Cs2 In1 Rh1 Se2 Te2 [R-3m] by r²SCAN => mass density 6.02 g/cc, energy above the convex hull of competing phases 107 meV/atom, cohesive energy (E_coh) 3.22 eV per atom
Co2TiSi [Fm-3m], no spin by r²SCAN => E_f -0.52 eV per atom; vs measured: Co2TiSi (Fm-3m): formation enthalpy -245.6 kJ/mol (powder, 298 K, high-temperature direct synthesis calorimetry)
As1 Ga1 S4 [I-4] by r2SCAN+rVV10 => mass density 3.25 g/cc, energy above the convex hull of competing phases 64 meV/atom, cohesive energy (E_coh) 3.41 eV per atom
silver gallium selenide Ag3Ga4Se8 [P-4], (101)-oriented surface by RPBE (remark: relaxed again to a volume 11% larger than its try's) => RPBE-calculated hydrogen adsorption energy ΔE_H* -0.87 eV, OH adsorption energy using the revised PBE functional of Hammer, Hansen and Nørskov 0.36 eV, E_ads(H) − E_ads(OH) (RPBE) -1.23 eV
Al8 Ba8 N1 O39 Sr7 Y9 [Pm], site: Y1 by an estimate of Ce³⁺'s light (PBEsol ΔSCF and a learned potential's force constants) => Ce(III) luminescence Stokes shift (est.) 0.29 eV, estimated FWHM of each of the two Ce³⁺ emission bands at room temperature 223 meV
yttrium platinum antimonide Y10Pt5Sb [P4/nbm] by r²SCAN => bulk modulus K 74 GPa
potassium hafnium selenide KHf2Se4 [Cmcm] by r2SCAN+rVV10 => E_f -1.50 eV per atom
pentacopper silicide(001) surface [C2/m] by the study of adsorption in HSE06 (starting from r2SCAN's structures) => DFT-HSE06 adsorption energy of atomic hydrogen 0.02 eV, HSE06 adsorption energy of CO -0.30 eV, atomic hydrogen adsorption energy minus CO adsorption energy with the HSE06 hybrid functional 0.32 eV
calcium lanthanum zirconium oxide CaLa2ZrO6 [Ibca] by HSE => calculated E_g^dir 4.42 eV
Mg3Se2S [P63/mmc] by r²SCAN => mass density 3.71 g/cc, energy above the convex hull of competing phases 38 meV/atom, cohesive energy (E_coh) 3.69 eV per atom
sodium barium antimonide NaBa4Sb3 [Pnma] by the study of doping limits (r2SCAN+rVV10, against HSE06's band edges) => CBM energy minus n-type Fermi-level pinning energy -0.11 eV
Ra3SnO [Pm-3m] by r2SCAN+rVV10 => bulk modulus K 38 GPa
Ce2Ni4Al3 intermetallic [Cmce] by r²SCAN => E_f -0.51 eV per atom
gold niobium telluride Au3NbTe4 [P-43m] by r2SCAN+rVV10 => magnetic moment per atom 0.00 μ_B/atom
Ni4GaSi7 [P-43m] by r²SCAN => E_f -0.38 eV per atom
Mg2VF6 [P42/mnm], (100) surface by r2SCAN+U => surface energy σ 0.89 J/m^2